Simulation summary

| formula | symmetry | theory | remark | energy of formation [eV/atom] | expt. |
|---|---|---|---|---|---|
| Ca3Zn5S5Se3 | P3m1 | LAK | doubtful: it includes the strain energy of another functional's geometry | -1.36 | - |
| CuAg₂Al₃S₆ | C2, no. 5 | r²SCAN+D3(BJ)-ATM | doubtful: it includes the strain energy of another functional's geometry | -0.94 | - |
| MgRuAgSi | F-43m, no. 216 | DFT-HSE06 | doubtful: it includes the strain energy of another functional's geometry | -0.05 | - |
| K₂NbBiO₆ | Fm-3m, no. 225 | DFT-r2SCAN | - | -2.04 | - |
| TaNb4CN4 | P3m1 | DFT-HSE06 | doubtful: it includes the strain energy of another functional's geometry | -1.09 | - |
| FrCuS | Cmcm, no. 63 | DFT-PBEsol | - | -0.72 | - |
| AgIn₅ | P4/mmm, no. 123 | optB88-vdW | - | 0.01 | - |
| RuCuP | F-43m, no. 216 | SevenNet-l3i5 (machine-learned potential) | - | -0.19 | - |
| TiZrCu | I4mm, no. 107 | DFT-HSE06 | doubtful: it includes the strain energy of another functional's geometry | -0.09 | - |
| SrHfPt | P4/nmm, no. 129 | LAK | - | -0.84 | - |
| Cr2MoRh6Pt3 | C2/m | DFT-r2SCAN | - | -0.25 | - |
| TiCoAgCu | P4mm, no. 99 | DFT-PBEsol | - | -0.05 | - |
| L12 Pt₃Ga | Pm-3m, no. 221 | DFT-PBEsol | - | -0.46 | formation enthalpy -165 kJ/mol (powder, direct synthesis calorimetry at 1373 K) |
| Ag5Sn | C2 | mBEEF | - | -0.03 | - |
| Sc2Pd2HgAu | Amm2 | RPA@r²SCAN | - | -0.80 | - |
| CrPd₂Ni₃P₃ | Amm2, no. 38 | DFT-r2SCAN | - | -0.52 | - |